RbCa2Cl5 (#71), (100)-oriented surface, 10.5 Å film by r²SCAN -> electron affinity χ 1.7 eV
CuIrS2 (#12), (001)-oriented surface, 12.2 Å film by r²SCAN -> electron affinity χ 4.6 eV
ZrSe2 (zirconium(IV) selenide) (#186), 2D slab, 2 layers by rev-vdW-DF2 (remark: doubtful) -> electron affinity χ 5.4 eV [lab value: ZrSe2 (P-3m1): electron affinity = 5.02 eV ((001) face, photoemission threshold minus known band gap)]
MgInBr3 (Pnma), (010) surface, 3.9 Å film by PBEsol -> electron affinity χ 2.7 eV
HfTeH2 (#160), (11-20)-oriented surface, 5.3 Å film by HSE06 -> electron affinity χ 3.8 eV
Hg4ZnS5 (#119), (100)-oriented surface, 6.1 Å film by PBEsol -> electron affinity χ 4.6 eV
BaV2O6 (P21/c), (010) surface, 5.3 Å film by LDA+U -> electron affinity χ 3.5 eV
cubic zinc dioxide, (001)-oriented surface, 7.3 Å film by HSE12 -> electron affinity χ 2.0 eV
LiCaBi (#62), (100)-oriented surface, 7.7 Å film by vdW-DF-C09 -> electron affinity χ 2.6 eV
MgAg2SiS4 (#121), (100)-oriented surface, 13.7 Å film by r²SCAN+D3(BJ) -> electron affinity χ 4.9 eV
GaSF (#156), 2D slab, 1 layer by PBEsol+D3+SOC (remark: doubtful) -> electron affinity χ 3.6 eV
zinc-blende indium monophosphide, (110)-oriented surface, 10.4 Å film by PBEsol -> electron affinity χ 4.2 eV [lab value: electron affinity = 4.4 eV ((110) face, derived from the photoelectric threshold)]
SrSbAsO6 (#149), (11-20)-oriented surface, 5.1 Å film by HSEsol -> electron affinity χ 3.1 eV
CdSnO3 (Pnma), (100) surface, 8.4 Å film by PBEsol -> electron affinity χ 5.6 eV
CdZn4S2Se3 (#44), (100)-oriented surface, 7.9 Å film by r²SCAN -> electron affinity χ 3.7 eV
CdMn2Br6, sheet by HSE06 -> electron affinity χ 3.3 eV
Li2ZnSi (P63/mmc), (0001) surface, 4.1 Å film by LDA -> electron affinity χ 1.6 eV
CsLiSeO4 (#216), (110)-oriented surface, 11.5 Å film by r²SCAN+rVV10 -> electron affinity χ 2.0 eV
ScInS3 (#36), 2D slab, 1 layer by HISS -> electron affinity χ 4.0 eV
In2AlAs3 (#20), (110)-oriented surface, 16.9 Å film by rMS-RPBEl -> electron affinity χ 3.6 eV
Rb2KRhF6 (#225), (110)-oriented surface, 9.4 Å film by PBEsol -> electron affinity χ 2.8 eV
KHgTlTe (#216), (110)-oriented surface, 5.7 Å film by vdW-DF-cx (remark: doubtful: the cells may differ in a second way, such as a distortion that only some of them made, so their differences needn't come from the stated change) -> electron affinity χ 1.8 eV
Mg2Zn3Se2Te3 (#160), (11-20)-oriented surface, 4.3 Å film by PBEsol -> electron affinity χ 3.3 eV
InGa3PAs3 (R3m), (11-20) surface, 4.0 Å film by r²SCAN -> electron affinity χ 3.6 eV